Calculated properties

r2SCAN predicts that a neutral Cu-on-Ir antisite in tetragonal IrCuAl₄ in I422 (simulation box of 24 atoms) has a density of states within about 0.4 eV of the Fermi energy of 0.359 states/eV per atom.
SCAN gives rhombohedral SnGe₄STe₄ in R3m a computed band-gap energy of 0.62 eV.
PBEsol gives Ge7C in Cm a density of states within about 0.4 eV of the Fermi energy of 0.104 states/eV per atom.
PBEsol predicts that a neutral missing Si atom (site 2 of 4) in orthorhombic TiTaSi₄ in Amm2 (simulation box of 30 atoms) has a mean outward displacement of first-shell atoms from the defect site of -0.061 Å and a largest atomic shift in the host crystal of 0.273 Å.
PBE gives orthorhombic PtNiGeSi in Pmc2₁ a cell length a of 3.549 Å, a unit-cell edge length b of 5.998 Å, a cell length c of 5.483 Å, a density of 10.09 g/cm³, an average nearest-neighbour interatomic distance of 2.366 Å and a minimum distance between any two atoms of 2.353 Å.
In the lab, WO3 (P4/nmm) shows a volume of 13.83 Å³/atom (diffraction). PW91 gives alpha-tungsten trioxide in P4/nmm an average volume per atom of 14.3 Å^3/atom.
PBEsol gives the (112̄0) surface of hexagonal BaAgBi in P6₃/mmc (4.9 Å thick film) a computed minimum direct band gap of 0.782 eV.
MACE-MPA-0+D3(BJ) (machine-learned potential) gives a 2D sheet of α-zirconium nitride bromide (3-layer stack) a cleavage energy of 0.22 J/m².
PBE predicts that HfMoC in Pnma has a cell length a of 11.01 Å, a unit-cell edge length b of 3.155 Å and a cell length c of 4.950 Å.
MACE-MPA-0 (machine-learned potential) predicts that a neutral Si-on-Sn antisite in Si3Sn in P-4m2 (under +1.6% of biaxial strain in the (001) plane, 32-atom cell, Si-rich) has an energy of formation of 0.32 eV.
MACE-MPA-0+D3(BJ) (machine-learned potential) predicts that orthorhombic In₃GaAs₄ in Amm2 has a bulk modulus B of 58 GPa.
As measured, undoped CaO (rock-salt, Fm-3m) has a band gap of 7.09 eV. r2SCAN predicts that a neutral H interstitial in CaO in I4/mmm (under +3% of biaxial strain in the (001) plane, 32-atom cell) has a computed widest DOS gap near the Fermi level EF of 3.628 eV and a computed E_LUMO − E_HOMO of 0.000 eV.